Calculations on BaSrZr2O6 [P4/mmm] (at 6 GPa) with PBE0@PBE yield a computed VBM–CBM gap of 5.84 eV.
With DFT (PBE), we obtain for AlBN2 [C2/m] a computed VBM–CBM gap of 3.01 eV.
With hybrid DFT (HSE06), we obtain for ScAlN2 [Pna21] (-2.25% biaxial strain in the (100) plane, other dimensions held) a computed VBM–CBM gap of 3.58 eV.
With DFT (PBE), we obtain for NaLaTi2O6 [P4/mmm] a computed VBM–CBM gap of 1.91 eV.
Calculations on RuCoPdNi [Pmmm] (on the lattice of FeCoPdNi) with PBE+D2 yield a computed VBM–CBM gap of 0.00 eV.
Calculations on TiNbGe2 [Amm2] (-0.75% biaxial strain in the (100) plane) with DFT-LDA yield a computed VBM–CBM gap of 0.00 eV.
Calculations on Pb3SSe2 [C2/m] (+3.6% biaxial strain in the (001) plane, other dimensions held) with HSEsol yield a computed VBM–CBM gap of 0.79 eV.
Calculations on ScInAlN3 [P3m1] (+2% biaxial strain in the (0001) plane, other dimensions held) with DFT (PBEsol) yield a computed VBM–CBM gap of 1.63 eV.
With DFT (PBEsol), we obtain for Zn6SeTe5 [P-3m1] a computed VBM–CBM gap of 0.00 eV.
With DFT (r2SCAN), we obtain for Al5P4As [I-4] (+2.4% uniaxial strain along [001]) a computed VBM–CBM gap of 1.79 eV.
Calculations on TiNbCoAl3 [Amm2] with DFT (PBE) yield a computed VBM–CBM gap of 0.00 eV.
Calculations on a nanosheet of gallium chloride with HSEsol yield a computed VBM–CBM gap of 5.46 eV.
Calculations on PdNiSi2 [Pmn21] (-0.5% biaxial strain in the (100) plane) with PW91 yield a computed VBM–CBM gap of 0.00 eV.
Calculations on Mo2SSe2Te [P3m1] (at 8 GPa) with PBE0 yield a computed VBM–CBM gap of 1.15 eV.
With HSE06@PBE, we obtain for K2PtC2 [P-3m1] (+3% uniaxial strain along [11-20]) a computed VBM–CBM gap of 1.67 eV.
When unstrained MoNiP (Fe2P type, P-62m) is measured, the band gap is 0 eV (a metal, no gap). Calculations on MoNiP [P-62m] (on the lattice of MnNiP) with DFT (PBE) yield a computed VBM–CBM gap of 0.00 eV.
Calculations on LiLuO2 [I41/amd] with DFT (PBE) yield a computed VBM–CBM gap of 3.85 eV.
In experiments on unstrained AgHgAsS3 (Cc), the band gap is 1.9 eV (powder). Calculations on laffittite (AgHgAsS3) (+1.6% biaxial strain in the (010) plane) with HSE06@PBE yield a computed VBM–CBM gap of 2.12 eV.
With DFT (PBE), we obtain for SnWS2Te2 [P3m1] a computed VBM–CBM gap of 0.00 eV.
With DFT (PBEsol), we obtain for Cs2MgH2F2 [I4/mmm] (+3% uniaxial strain along [001], other dimensions held) a computed VBM–CBM gap of 3.55 eV.
Calculations on B3AlN2P2 [P3m1] with hybrid DFT (HSE06) yield a computed VBM–CBM gap of 1.58 eV.
With hybrid DFT (HSE06), we obtain for a sheet of LiScCl4 a computed VBM–CBM gap of 4.65 eV.
In the lab, unstrained GaAs (F-43m) shows a band gap of 1.42 eV (300 K, bulk). Calculations on zinc-blende gallium monoarsenide [F-43m] (+4.5% uniaxial strain along [110], other dimensions held) with hybrid DFT (HSE06) yield a computed VBM–CBM gap of 0.56 eV.
Calculations on TiHfCN [R3m] (+1.2% uniaxial strain along [0001]) with DFT (PBE) yield a computed VBM–CBM gap of 0.00 eV.
When Ba2ZrTiO6 (alloy, Pm-3m) is measured, the band gap is 3.3 eV (diffuse reflectance). With GW (G0W0 from PBE), we obtain for Ba2ZrTiO6 [P4mm] a computed VBM–CBM gap of 4.02 eV.
With DFT (PBE), we obtain for Al3GaP4 [P-43m] (-1.5% uniaxial strain along [001]) a computed VBM–CBM gap of 1.51 eV.
Experimentally, NiWO4 (wolframite, P2/c) has a band gap of 2.97 eV. With hybrid DFT (HSE06), we obtain for monoclinic nickel tungsten oxide (spins alternating (100) planes) a computed VBM–CBM gap of 3.81 eV.
Experiment gives unstrained InGaO3 (β-Ga2O3 type, C2/m) a band gap of 3.3 eV (approximate). Calculations on InGaO3 [R32] (-2.25% biaxial strain in the (10-10) plane) with HSE06@PBE yield a computed VBM–CBM gap of 3.02 eV.
Calculations on Li2CoCl4 [Cmmm] (+1.6% uniaxial strain along [100], other dimensions held) with PBE0 yield a computed VBM–CBM gap of 4.15 eV.
Calculations on K2NaFeF6 [Fm-3m] with DFT (PBE) yield a computed VBM–CBM gap of 1.56 eV.
Experimentally, H2CdO2 (P-3m1) has a band gap of 4.45 eV (nanostructure, 40 nm, optical absorption). Calculations on H2CdO2 [Cm] (+2% uniaxial strain along [100]) with DFT (PBE) yield a computed VBM–CBM gap of 1.68 eV.
Calculations on caesium silver antimony iodide [P4/mmm] with PW91 yield a computed VBM–CBM gap of 0.00 eV.